Calculated properties

Cs2SnGeI6 (P4/m), -2% uniaxial strain along [100]; GGA-PBEsol (remark: doubtful: the gap is so narrow that the bands may be crossed or inverted); calculated electronic band gap 0.14 eV [experimental value: Cs2SnGeI6 (alloy, R3m): band gap 1.5 eV (film, optical absorption)]
Cu2SiO3 (No. 36); GGA-PBE; electron effective mass 0.73 m₀
Pd, +1% axial strain in the [111] direction; MEAM (force field); strain energy 0.861 meV/atom; uniaxial tensile stress (negative in compression) 1.874 GPa
ZrHfSiO6 (No. 156); GGA-PBEsol; ρ 7.415 g cm⁻³; mean nearest-neighbour distance 1.994 angstrom; a 3.541 angstrom; cell parameter along the c axis 8.120 angstrom; average of the 8 shortest interatomic distances from the Si site 2.016 angstrom